Computed values

PBE gives Cu₂CdHfO₄ in C2/m an atomic volume of 14.6 Å³/atom.
PET-OMat-S (machine-learned potential) predicts that La₂IrIn₈ in P4/mmm has an atomic volume of 25.8 Å³/atom. When La2IrIn8 (P4/mmm) is measured, the volume is 24.79 Å³/atom (293 K, diffraction).
MEAM (force field) predicts that CuAu-I-type MnNi (at p = 12 GPa) has an atomic volume of 11.0 Å³/atom. As measured, MnNi (P4/mmm) at ambient pressure has a volume of 11.89 Å³/atom (diffraction).
r2SCAN predicts that V₃B₄ in Immm (+1% equibiaxial strain in (010)) has an atomic volume of 8.6 Å³/atom. Experiment gives unstrained V3B4 (Immm) a volume of 8.52 Å³/atom (diffraction).